formula, symmetry, system, method, result, experiment
InScN2, R-3m, "+1.6% uniaxial deformation along [0001], cell otherwise fixed", PBEsol, nearest-neighbor distance averaged over all atoms 2.275 Å; minimum first-shell distance around Sc 2.256 Å; maximum first-shell bond length around scandium 2.256 Å, -
SnS2, P63/mmc, -, r2SCAN+rVV10, computed E_g (direct) 0.564 eV, SnS2 (P-3m1): smallest direct gap = 2.88 eV (optical measurement)
Al5ZnCu3Mn3, P4mm, -, PET-OMat-S (machine-learned potential), formation energy -0.23 eV/atom, -
Nb3HfO8, I-42m, -, PBEsol, density 7.724 g/cc; nearest-neighbor distance averaged over all atoms 2.016 Å; unit-cell edge length a 4.996 Å; lattice parameter c 10.08 Å; ⟨d⟩ from the Nb site to its 4 NNs 2.016 Å, -